Computed values

At the PBEsol level, the cesium silver hydride CsAgH3 [I4/mmm, #139] shows a K_0 of 14 GPa.

At the r²SCAN+D3(BJ)-ATM level, Ba2ScO3Cl [P4/nmm, #129] shows an ε(0) of 16.

At the PET-OMat-S (machine-learned potential) level, the manganese cadmium nitride Mn3CdN [Pm-3m, #221] (remark: not the ground state) shows a cell volume per atom of 13 A^3/atom.

According to Stillinger-Weber (force field), ordered Hg0.8Zn0.2S [I-4m2, #119] (+1% strain along the [100] axis, no transverse cell relaxation) has a strain energy per atom of 0.842 meV/atom and a uniaxial stress (+ tensile, − compressive) of 1.105 GPa.

At the HSEsol level, AlB2N3 [Imm2, #44] (-1.5% strain along the [010] axis, no transverse cell relaxation) shows a computed electronic band gap of 4.4 eV.

At the vdW-DF3-opt1 level, intermetallic PtPdAg4 [Pmmm, #47] shows a computed electronic band gap of 0.0 eV.

According to vdW-DF2, the zinc lead phosphide ZnPbP2 [I-42d, #122] ((001) biaxial strain, ε = +3%) has a lowest q = 0 optical phonon frequency ν_opt (minus sign if imaginary) of 57.49 1/cm.

At the HSE06 level, InAlGaAs2P [Cm, #8] shows an alloy formation enthalpy from the P3m1 parent compounds InAl2As2P and InGa2As2P of 1.505 meV/atom.

According to HSE06, Sn2Pb3S3Se2 [R-3m, #166] has an E_f of -0.5 eV atom⁻¹.

At the PBEsol level, ordered In0.5Al0.5As0.25Sb0.75 [P3m1, #156] (remark: without LO-TO splitting) shows a maximum zone-center phonon frequency (no LO-TO splitting) of 341 1/cm.

At the PBEsol level, the potassium indium iodide KInI2 [R3m, #160] shows a maximum phonon frequency at Γ (simulation cell) of 112.8 1/cm.

According to HSE06, intermetallic Ag2Pd3Zn [P4/mmm, #123] has an E_f of -0.4 eV atom⁻¹.

At the PET-MAD-S 1.6+D3(BJ) (machine-learned potential) level, FrLiHgS2 [I-4m2] (remark: without LO-TO splitting) shows a maximum zone-center phonon frequency (no LO-TO splitting) of 292 1/cm.

According to PBEsol, polar orthorhombic HfO2 [Pca2_1, #29] (+2.4% [100]/[010] shear strain) has a strain energy per atom of 2.659 meV/atom and a shearing stress (τ) of 3.217 GPa.

According to r²SCAN+D4, the calcium oxide CaO [P6_3/mmc, #194] (+1.5% biaxial (0001) strain at constant perpendicular cell length) (remark: without LO-TO splitting) has a maximum zone-center phonon frequency (no LO-TO splitting) of 525 1/cm. Measurements on unstrained CaO (Fm-3m) find a highest zone-centre phonon of 295 cm⁻¹ (infrared dielectric response).

At the r2SCAN level, ordered GaP0.125As0.625Sb0.25 [R3m, #160] (remark: doubtful: two programs disagree under PBEsol) shows a c lattice constant of 79.88 angstrom.